Ho3CrB7 (Cmcm): theory against experiment

### Volume
| source | value | notes |
|---|---|---|
| DFT-PBE | 11.42 Å³/atom | calculated |
| DFT-r2SCAN | 11.41 Å³/atom | calculated |
| measured | 11.37 Å³/atom | diffraction |